Calculated properties

formula & symmetry & method & remark & result & observed \\
\hline
cubic Li-Ni-Al compound LiNiAl2 & #225 & GGA-PBE & - & formation energy from the elements -0.47 eV/atom & - \\
hexagonal Ho3Mg3CuAu2H3 & #189 & r²SCAN & - & atomic volume 16.5 Å³/atom & - \\
Na2Mn3(AsO4)3 & C2/c & r²SCAN+U & the magnetic order is undecided & magnetization M 0.70 μ_B/atom & - \\
tetragonal cesium yttrium sulfide CsYS4 & #125 & r²SCAN+rVV10 & - & magnetization M 0.00 μ_B/atom & - \\
orthorhombic MnCrTe2I & #62 & r²SCAN+rVV10 & - & magnetization M 1.60 μ_B/atom & - \\
hexagonal Pd-Sn compound PdSn & #187 & r²SCAN & - & ρ 9.11 g/cm3; E_coh per atom 4.04 eV/atom; density of states at the Fermi energy 0.311 per eV per atom & - \\
Ba2Ge & Pnma & r²SCAN+rVV10 & - & atomic volume 38.1 Å³/atom & volume 38.42 Å³/atom (diffraction) \\
monoclinic AlBr2Cl & #14 & r²SCAN+D4 & - & computed band gap 4.87 eV & - \\